Computed values

* ZnReF6 (R-3), (11-20) surface, 12.9 Å film: GAM magnetic moment 0.4 μB per atom
* CuNiO2 (#12): r2SCAN+SOC (remark: doubtful) magnetic moment 0.3 μB per atom
* PtNi8 (#139), (100) slab, 11.2 Å thick layer: HSE06 (remark: doubtful: the cells may be in different spin or electronic states, so their differences needn't come from the stated change) magnetic moment 0.8 μB per atom
* LiGdO2 (Pnma), (001) surface, 7.9 Å film: PBEsol+SOC magnetic moment 1.7 μB per atom
* CoNi3Pt4 (#1): r²SCAN magnetic moment 0.8 μB per atom
* Al4Co4Ni4Cu3Ag (Immm): HSE03 magnetic moment 0.4 μB per atom
* Co3Ag (#187): WC magnetic moment 1.2 μB per atom
* B2 ScCo, (110) slab, 13.0 Å thick layer: r2SCAN+rVV10 magnetic moment 0.2 μB per atom
* GdFe2B2 (I4/mmm), (101) surface, 10.0 Å film: r²SCAN (remark: doubtful: this method may have relaxed the cell to another structure than the given one) magnetic moment 2.0 μB per atom
* Tl2ReCl2Br4 (C2/m): PBEsol (remark: not the ground state) magnetic moment 0.3 μB per atom
* RbTiSe2, (001) film, about 8 Å thick (on the ordered crystal's own axes): BLYP magnetic moment 0.2 μB per atom
* CaIrO3 (#148), (0001) slab, 19.4 Å thick layer: optB88-vdW magnetic moment 0.2 μB per atom
* RbCeSe2 (R-3m): HSE06 magnetic moment 0.2 μB per atom
* Fe3Ni5 (#160), (11-20) slab, 3.7 Å thick layer: r²SCAN magnetic moment 1.6 μB per atom
* Fe5Pt2PdNi2 (#47), (110) slab, 8.5 Å thick layer: HSE06 (remark: doubtful: the cells may be in different spin or electronic states, so their differences needn't come from the stated change) magnetic moment 1.9 μB per atom
* Rb2LiCrBr6 (#164): r²SCAN magnetic moment 0.3 μB per atom
* IrNi5 (C2/m), (100) surface, 15.0 Å film: HSE06 (remark: doubtful: the cells may be in different spin or electronic states, so their differences needn't come from the stated change) magnetic moment 0.9 μB per atom
* Mn2TiS4 (#8), (010) slab, 8.0 Å thick layer: HSE06 magnetic moment 1.1 μB per atom
* RuRh3Co2 (#156): HISS magnetic moment 1.3 μB per atom
* CoCuCrS4 (#16): rVV10 magnetic moment 0.3 μB per atom
* Sc2Co3Ga (P63/mmc), (10-10) surface, 12.9 Å film: PBEsol magnetic moment 0.1 μB per atom
* KRbMnF5 (Pmmm): r²SCAN magnetic moment 0.5 μB per atom
* 1T-Li2NiO2, (0001) slab, 9.9 Å thick layer: PBEsol+U magnetic moment 0.4 μB per atom
* elpasolite Cs2NaUCl6: PBEsol magnetic moment 0.3 μB per atom
* PdNi3 (#166): LDA magnetic moment 0.5 μB per atom [expt.: Ni0.75Pd0.25 (alloy, Fm-3m): saturation moment per atom 0.59 μB]
* BaCo2F6 (#162), (11-20) slab, 8.0 Å thick layer: HISS magnetic moment 0.7 μB per atom
* Ir2Ni8Zn (#12), (001) slab, 10.9 Å thick layer: optB88-vdW magnetic moment 0.4 μB per atom
* FeGa2Al6 (#189), (10-10) slab, 12.1 Å thick layer: r²SCAN magnetic moment 0.1 μB per atom
* SrCoGe2O6 (#15), (001) slab, 5.3 Å thick layer: HSE06 magnetic moment 0.3 μB per atom
* Co4CuGa5 (#123): HSE06 magnetic moment 0.3 μB per atom
* Pr2O2Te (#139), (100) slab, 5.9 Å thick layer: PBEsol magnetic moment 0.8 μB per atom
* double perovskite LiLa2ReO6, (010) slab, 11.3 Å thick layer: HSE06 magnetic moment 0.2 μB per atom